Calculated properties

Q: What does r2SCAN+U give for pyrochlore Hg2Co2SF6?
A: The main component Vzz of the EFG tensor at Hg is -52.6 ×10²¹ V/m², the η of the EFG at Hg is 0.00, the size of the Hg NMR quadrupolar coupling CQ is 492 MHz and the highest nuclear quadrupole resonance frequency of mercury is 246 MHz.

Q: What does r2SCAN+SOC give for Pt2NiGe (space group P4/mmm, tetragonal)?
A: The magnetocrystalline anisotropy coefficient is 6.34 MJ/m³ and the MAE is 2.2 meV per magnetic atom.

Q: What does r2SCAN give for Sr2FeSnO6 (space group Fm-3m, cubic)?
A: The Curie temperature is 348 K, the spin-wave exchange stiffness D is 261 meV Å² and the micromagnetic exchange stiffness is 3.4 pJ/m.

Task: estimate the r2SCAN result for BaMg2Ir (space group Cmcm, orthorhombic).
Answer: main component Vzz of the EFG tensor at Ir 13.9 ×10²¹ V/m², η of the EFG at Ir 0.46, size of the Ir NMR quadrupolar coupling CQ 274 MHz and highest nuclear quadrupole resonance frequency of iridium 142 MHz

Q: What does r2SCAN give for MgIr2Cu (space group C2/m)?
A: The main component Vzz of the EFG tensor at Ir is 5.87 ×10²¹ V/m² and the η of the EFG at Ir is 0.88.

Experimentally, TiSi (Pnma) has a formation enthalpy of -143 kJ/mol, or -0.741 eV/atom (mass spectrometry).
Task: estimate the r2SCANh result for FeB-type titanium monosilicide.
Answer: E_form -0.8 eV/atom

Task: estimate the r2SCAN+rVV10 with HSE06 band edges result for Ba2BiSbO6(01-12) [R-3] covered by PbS(100) [Fm-3m].
Answer: valence band offset (PbS relative to Ba2BiSbO6) 1.10 eV and conduction band offset (PbS relative to Ba2BiSbO6) -1.19 eV

Task: estimate the r2SCAN result for GaAlO3 (space group Pna2_1, orthorhombic) (remark: signs depend on the cell's orientation).
Answer: Pockels coefficient r42 -0.18 pm/V and Pockels coefficient r51 0.06 pm/V